First-principles data

We ran PBEsol on TlCuO2 (space group P63/mmc) ((0001) plane strained biaxially by -1.5%) and found that its calculated energy gap is 0.00 eV.
Measurements on unstrained InGaS3 (P61) find a band gap of 2.73 eV (imaging spectroscopic ellipsometry). We ran TASK on InGaS3 (space group Cmc21) (under uniaxial strain of +1% in the [001] direction) and found that its calculated energy gap is 2.97 eV.
When PbSn2HgSe4 (space group P2/m) is calculated with LDA, the calculated energy gap is 0.00 eV.
We ran PBEsol on SrNiCuAu (space group Pm) ((100) plane strained biaxially by +0.5%) and found that its calculated energy gap is 0.00 eV.